Calculated properties

WC run on tetrataenite (NiFe), +1.5% biaxial strain in the (100) plane finished: total magnetic moment per atom = 1.57 μB per atom [measured: unstrained NiFe (alloy, Fm-3m): saturation moment per atom 1.64 μB (magnetic induction)]